Compound & Space group & System & Functional & Remark & Result & measured \\
\hline
GeTiO3 & - & Bi substituting for Ge in a sheet, 1 in 6 & DFT (PBEsol) & - & lattice constant a 5.007 Å; separation of the outermost nuclei along the surface normal 4.250 Å; mean dopant–neighbour distance over the 3 closest atoms 2.085 Å; relative variation of the area per atom 0.774 % & - \\
Na2Zn3Te4 & P-43m & - & DFT (PBEsol) & - & volume 29.6 Å^3/atom & - \\
trigonal Ga4TeSe2S & P3m1, trigonal & P-on-Se substitution (site 1 of 2), 1 in every 8 substituted & r²SCAN+D3(BJ) & doubtful & total spin moment ms of the cell 0.335 Bohr magnetons; largest on-site spin moment 0.044 Bohr magnetons & - \\
tetragonal gallium aluminum arsenide (GaAl2As3) & I-4m2, tetragonal & (100) surface, t_film = 4.0 Å & r²SCAN+D3(BJ) & doubtful: it includes the strain energy of another functional's geometry & surface energy per unit area 0.77 J m⁻² & - \\
hexagonal magnesium zinc selenide (MgZnSe2) & P63mc, hexagonal & - & DFT (PBEsol) & - & electron effective mass m* 0.13 m_0 & - \\
orthorhombic Ti2SiGe & Pmmm, orthorhombic & In-on-Si substitution, 1 in every 8 substituted & DFT (PBEsol) & - & substitution energy 1.23 eV & - \\
BiSbS3 & P-1 & neutral Sb vacancy, 30-atom cell, from the pure elements & PBE+D3(BJ) & - & ΔEf 2.73 eV & - \\
cubic MoSi3C4 & P-43m, cubic & - & DFT (PBE) & not the ground state; doubtful & density of states within about 0.4 eV of the Fermi energy 0.340 states/eV per atom; largest on-site spin moment 1.227 Bohr magnetons & - \\
monoclinic Zn3S2Se & Cm, monoclinic & neutral vacancy on the Zn sublattice (site 5 of 6), pure-element reservoirs, 36-atom supercell & DFT-LDA & doubtful: it includes the strain energy of another functional's geometry & ΔEf 3.83 eV & - \\
monoclinic indium gallium antimonide (InGaSb2) & Cm, monoclinic & (010) surface, t_film = 8.6 Å & DFT (PBEsol) & - & work function 4.36 eV & - \\
monoclinic BiSb3Se2Te4 & Cm, monoclinic & nanosheet, 1-layer-thick film & PBE+D3(BJ) & - & E_vac − E_VBM 4.98 eV & - \\
cubic magnesium thioaluminate & Fd-3m, cubic & neutral Al-on-Mg antisite, pure-element reservoirs, 28-atom supercell & PET-OMat-S (machine-learned potential) & - & ΔEf 1.49 eV & - \\
orthorhombic intermetallic ZrTiSn2 & Pmn21, orthorhombic & Pb-on-Sn substitution (10-fold site), 1 in every 16 substituted & r²SCAN+SOC & - & density of states within about 0.4 eV of the Fermi energy 0.501 states/eV per atom & - \\
TaWS4 & Pmma & sheet, 2 layers & PBE+D3(BJ) & - & computed electronic band gap 0.00 eV & - \\
PtNiGeSi & Pmn21 & - & WC & doubtful: it includes the strain energy of another functional's geometry & formation energy from the elements -0.49 eV per atom & - \\
Al3BN4 & - & sheet & r2SCAN meta-GGA & - & E_vac − E_VBM 5.58 eV & - \\
monoclinic yttrium(III) chloride & C2/m, monoclinic & nanosheet, 1-layer-thick film & optB86b-vdW & - & computed minimum vertical band gap 4.962 eV & - \\
Ge4S2TeSe & Cm & - & DFT-LDA & - & harmonic average of the effective mass of holes over crystal directions 1.188 m_0 & - \\
hexagonal gallium(III) arsenide & P63/mmc, hexagonal & (11-20) surface, t_film = 5.6 Å & DFT (PBE) & - & average nearest-neighbour interatomic distance 2.530 Å; film thickness measured between the outermost atomic centers 4.436 Å; shortest interatomic distance 2.493 Å & - \\
trigonal potassium hexafluoroplatinate & P-3m1, trigonal & (10-10) surface, t_film = 5.1 Å & DFT (PBE) & - & computed minimum vertical band gap 2.415 eV & - \\
monoclinic Bi2Sb2Se3Te3 & Cm, monoclinic & - & HSE06 hybrid DFT & - & computed largest spacing between adjacent energy levels near the Fermi level 0.543 eV; computed HOMO-LUMO energy gap ΔEHL 0.543 eV & - \\
FeB-type hafnium monosilicide & - & (010) surface, t_film = 3.8 Å & PET-OMat-S (machine-learned potential) & - & surface energy per unit area 1.89 J m⁻² & - \\
hexagonal intermetallic MgPb3 & P-6m2, hexagonal & (11-20) surface, t_film = 7.0 Å & PET-OMAD-S (machine-learned potential) & - & surface energy per unit area 0.39 J m⁻² & - \\
Na2ReI6 & R-3 & sheet, 1 layer & DFT-LDA & - & magnetic moment 0.33 μB per atom & - \\
monoclinic Sc2SiGeO7 & Cm, monoclinic & - & DFT (PBE) & - & mean interatomic distance between silicon and its 4 nearest neighbouring atoms 1.649 Å; mean interatomic distance between germanium and its 4 nearest neighbouring atoms 1.764 Å & - \\
t-hafnium dioxide & - & (100) surface, t_film = 7.2 Å & HSE06@PBE & - & computed minimum vertical band gap 5.646 eV & bulk HfO2 (monoclinic, P21/c): smallest direct gap = 5.61 eV (powder, 300 K, diffuse reflectance) \\
rhombohedral intermetallic Ru2Pt & R32, rhombohedral & - & revTPSS & - & density of states within about 0.4 eV of the Fermi energy 1.118 states/eV per atom & - \\
trigonal PtSeTe & P3m1, trigonal & (11-20) surface, t_film = 3.9 Å & DFT (PBE) & doubtful: it includes the strain energy of another functional's geometry & surface energy per unit area 0.62 J m⁻² & - \\
CaCl2-type calcium dibromide & Pnnm, orthorhombic & (001) surface, t_film = 8.6 Å & PBE+D3(BJ) & doubtful: it includes the strain energy of another functional's geometry & surface energy per unit area 0.45 J m⁻² & - \\
cubic lanthanum aluminum iron oxide (La4Al3FeO12) & Im-3m, cubic & - & DFT (PBE) & doubtful & density of states within about 0.4 eV of the Fermi energy 0.192 states/eV per atom; spin polarization ratio near the Fermi energy -99.30 % & - \\
monoclinic indium gallium aluminum nitride (InGaAl2N4) & Cm, monoclinic & - & SevenNet-0 (machine-learned potential) & - & volume 12.2 Å^3/atom & - \\
TaVC & P3m1 & neutral V interstitial, 27-atom cell & DFT (PBE) & - & density of states within about 0.4 eV of the Fermi energy 0.478 states/eV per atom & - \\